First-principles data

Crystal  Symmetry  System  Functional  Remark  Volume [Å3/atom]  measured
monoclinic ordered Si₃.₅Ge₁.₅C₂  Cm, monoclinic  -  DFT (PBE)  -  14  -
orthorhombic CrTl₂O₃  Cmcm, orthorhombic  -  PBE+U  -  20  -
SiS2-type beryllium chloride  -  -1% isotropic strain within the (100) plane  rVV10  -  21  unstrained BeCl2 (Ibam): volume = 22.58 Å³/atom (diffraction)
hexagonal GeC (germanium carbide)  P6₃/mmc, hexagonal  P = 1 GPa  r2SCAN+D3(BJ)  -  16  -
rock-salt gallium(III) arsenide  Fm-3m, cubic  -  DFT (r2SCAN)  -  19  GaAs (F-43m): volume = 22.59 Å³/atom (diffraction)
hexagonal CuCaP  P6₃/mmc, hexagonal  -1% isotropic strain within the (0001) plane  SevenNet-0 (machine-learned potential)  -  18  -
hexagonal close-packed ruthenium metal  -  P = 5 GPa  EAM (force field)  -  13  Ru (P63/mmc) at ambient pressure: volume = 13.55 Å³/atom (diffraction)
δ′-NbN  P63/mmc  -  LAK  -  11  volume = 10.55 Å³/atom (diffraction)
tetragonal Ca₂RbAsSe  I-4m2, tetragonal  -  DFT (PBE)  -  41  -
cubic RhZn  Pm-3m, cubic  -  optB88-vdW  -  14  -
hexagonal Cs₆Se₂ICl  P-6m2, hexagonal  -  DFT (PBE)  -  58  -
WMo3  Cmmm  -  DFT (r2SCAN)  -  16  -
In3AlPAs3  R3m  -0.75% biaxial strain in the (0001) plane  PET-OMat-S+D3(BJ) (machine-learned potential)  -  26  -
hexagonal AlP (aluminium phosphide)  P6₃/mmc, hexagonal  -  GFN1-xTB (tight binding)  -  21  -
stishovite (silicon dioxide)  -  -  DFT (PBE)  -  8  volume = 7.75 Å³/atom (diffraction)
orthorhombic Al₃NAs₂  Imm2, orthorhombic  -  DFT (PBEsol)  -  18  -
tetragonal YTaO₄ (yttrium tantalate)  P-4m2, tetragonal  -  SevenNet-l3i5 (machine-learned potential)  -  12  YTaO4 (P2/c): volume = 12.25 Å³/atom (diffraction)
tetragonal MoTa₂C₃  I4/mmm, tetragonal  -  DFT (PBE)  -  11  -
tetragonal LiZnSb (lithium zinc antimonide)  P4/nmm, tetragonal  +1% isotropic strain within the (100) plane  MACE-MPA-0 (machine-learned potential)  -  21  -
monoclinic SnSSe  C2/m, monoclinic  +1% [010] uniaxial strain  DFT-LDA  -  23  -
cubic OsCaBa₂O₆  Fm-3m, cubic  +0.75% isotropic strain within the (111) plane  DFT (PBEsol)  -  15  unstrained OsCaBa2O6 (Fm-3m): volume = 14.60 Å³/atom (diffraction)
rhombohedral Al₃InP₂As₂  R3m, rhombohedral  -  DFT (PBEsol)  -  23  -
tetragonal hafnia  -  -  PET-OMat-S+D3(BJ) (machine-learned potential)  -  11  HfO2 (P21/c): volume = 11.53 Å³/atom (diffraction)
monoclinic Zn₂As₂O₇ (zinc pyroarsenate)  C2/m, monoclinic  -  DFT (PBEsol)  -  12  Zn2As2O7 (C2/c): volume = 12.13 Å³/atom (240 K, diffraction)
Heusler SnNiCu₂  -  -  r2SCAN+rVV10  -  13  volume = 13.26 Å³/atom (diffraction)
In3As2Sb  P3m1  +0.75% uniaxial strain along [11-20]  DFT (PBEsol)  -  30  -
CdIn2HfO4  P-3m1  -  PBE+D3(BJ)  -  18  -
hexagonal NiSi (nickel monosilicide)  P6₃/mmc, hexagonal  initial structure: wurtzite  BLYP  -  16  NiSi (Pnma): volume = 12.15 Å³/atom (diffraction)
trigonal Hf₄SSe₆Te  P3m1, trigonal  -  PBE+D3(BJ)  -  24  -
orthorhombic Zr₃SrBa₂O₉  Cmmm, orthorhombic  -  rigid-ion Morse (force field)  -  15  -
trigonal VHf₂Se₆  P-3m1, trigonal  -  rev-vdW-DF2  doubtful  23  -
tetragonal ZnSr₂N₂  I4/mmm, tetragonal  +2% isotropic strain within the (001) plane  optB88-vdW  -  20  unstrained ZnSr2N2 (I4/mmm): volume = 19.24 Å³/atom (diffraction)